Calculated properties

| crystal | space group | observed | method | V/N [Å3/atom] |
|---|---|---|---|---|
| MnZn₅ | Cm, monoclinic | - | r2SCAN | 14.1 |
| Mn2GaGe | I4mm | - | r2SCAN | 15.7 |
| CeTcMnSi₂ | I-4m2, tetragonal | - | r2SCAN | 17.3 |
| RbHP2O6 | C2/c | - | r2SCAN | 14.7 |
| FrCu₂BrCl₂ | P2₁/m, monoclinic | - | r2SCAN+rVV10 | 26.2 |
| CaCu₂In₃ | P6/mmm, hexagonal | - | r2SCAN | 21.1 |
| Ba₈As₅Cl | I-4, tetragonal | - | r2SCAN+rVV10 | 34.7 |
| Sc₉MgZr₂ | P4/mmm, tetragonal | - | r2SCAN | 24.4 |
| Ra₃MnThS₆ | R-3c, rhombohedral | - | r2SCAN+rVV10 | 28.0 |
| ordered SrI₁.₅Cl₀.₅ | C2/m, monoclinic | - | r2SCAN+rVV10 | 39.8 |
| V₄O₅F₇ | P1, triclinic | - | r2SCAN+U | 12.3 |
| Ag₂Al₂GeS₆ | C2/m, monoclinic | - | r2SCAN | 20.3 |
| piemontite (Ca₂MnAl₂Si₃O₁₂(OH)) | - | - | r2SCAN+U | 10.5 |
| MgPtGa₃ | I4mm, tetragonal | - | r2SCAN | 17.7 |
| RhPdSi | F-43m, cubic | - | r2SCAN | 14.7 |
| C₂₂H₈F₈I₄ | P-1, triclinic | volume = 14.97 Å³/atom (296 K, diffraction) | r2SCAN+rVV10 | 13.8 |
| CaRhAs | I4/mmm, tetragonal | - | r2SCAN | 19.6 |
| Rh₅Pt₄Zn | Pmmm, orthorhombic | - | r2SCAN | 14.3 |
| CoGaAlO₄ | P4₁22, tetragonal | - | r2SCAN+U | 10.0 |
| VNi4Pt | P21/m | - | r2SCAN | 11.6 |
| Nd₂ReC₂ | Pnma, orthorhombic | - | r2SCAN | 18.3 |
| RhCuSi | P4/nmm | - | r2SCAN | 12.5 |
| MgPd₂Ga₂ | P4/mbm, tetragonal | - | r2SCAN | 15.7 |
| K2HBr | Pnma | - | r2SCAN+rVV10 | 28.8 |
| NiMn₅Br₁₂ | C2/m, monoclinic | - | r2SCAN+U+rVV10 | 26.4 |
| Ba₄Pd₃In | Pmm2, orthorhombic | - | r2SCAN | 33.5 |
| VCo₃Zn₂ | Cmmm, orthorhombic | - | r2SCAN | 11.7 |
| YSb₂ | Cmce, orthorhombic | - | r2SCAN+rVV10 | 27.6 |
| Cs₂ReI₂Cl₄ | I4/mmm, tetragonal | - | r2SCAN+rVV10 | 33.3 |
| LiNi₆O₆F | I4/mmm, tetragonal | - | r2SCAN+U | 9.1 |
| Ir₂FeAl | P4/mmm, tetragonal | - | r2SCAN | 13.5 |
| ordered Sr₀.₅Ca₀.₅Ge₂ | F-43m, cubic | - | r2SCAN | 23.2 |